First-principles data

Compound  Space group  System  Method  Result  measured
C<sub>5</sub>Si<sub>2</sub>Ti<sub>2</sub>W  R3m  at 10 GPa  r2SCAN  a 3.130 Å; c-axis lattice parameter 40.44 Å; density 5.746 g/cm³; mean nearest-neighbor separation 1.916 Å; shortest center-to-vertex distance in the Si coordination polyhedron 1.853 Å; maximum first-shell bond length around silicon 1.900 Å  -
CHf<sub>2</sub>Se MAX phase  -  +2.4% biaxial strain in the (0001) plane  r2SCAN  a 3.512 Å; c-axis lattice parameter 12.22 Å; density 11.40 g/cm³; mean nearest-neighbor separation 2.443 Å; shortest center-to-vertex distance in the Se coordination polyhedron 2.784 Å; maximum first-shell bond length around selenium 2.784 Å  unstrained CHf2Se (P63/mmc): a = 3.42 Å (powder, 303 K, X-ray diffraction)
Au4CuBi4  I-42m  at 6 GPa  r2SCAN  a 5.902 Å; c-axis lattice parameter 11.72 Å; density 13.72 g/cm³; mean nearest-neighbor separation 2.622 Å; shortest center-to-vertex distance in the Cu coordination polyhedron 2.542 Å; maximum first-shell bond length around copper 2.724 Å  -
HfS<sub>6</sub>Se<sub>2</sub>Sn<sub>3</sub>  P3m1  -  HSE06+D3  a 3.681 Å; c-axis lattice parameter 24.73 Å; density 5.064 g/cm³; mean nearest-neighbor separation 2.586 Å; shortest center-to-vertex distance in the Hf coordination polyhedron 2.547 Å; maximum first-shell bond length around hafnium 2.547 Å  -
WPd7  I4/mmm  -  r2SCAN  a 3.932 Å; c-axis lattice parameter 15.49 Å; density 12.88 g/cm³; mean nearest-neighbor separation 2.722 Å; shortest center-to-vertex distance in the Pd coordination polyhedron 2.703 Å; maximum first-shell bond length around palladium 2.843 Å  -
NiIrGe2  P21/c  -2.25% biaxial strain in the (001) plane  r2SCAN  a 6.696 Å; unit-cell parameter b 5.979 Å; c-axis lattice parameter 5.640 Å; density 11.65 g/cm³; mean nearest-neighbor separation 2.385 Å; shortest center-to-vertex distance in the Ge coordination polyhedron 2.350 Å  -
AgSbF4  Pmn21  -  PBEsol  a 3.657 Å; unit-cell parameter b 6.065 Å; c-axis lattice parameter 7.429 Å; density 6.159 g/cm³; mean nearest-neighbor separation 2.206 Å  -
O<sub>2</sub>SbTi<sub>3</sub>  P-3m1  at 9 GPa  r2SCAN  a 3.032 Å; c-axis lattice parameter 9.230 Å; density 6.718 g/cm³; mean nearest-neighbor separation 2.231 Å; shortest center-to-vertex distance in the O coordination polyhedron 2.089 Å; maximum first-shell bond length around oxygen 2.125 Å  -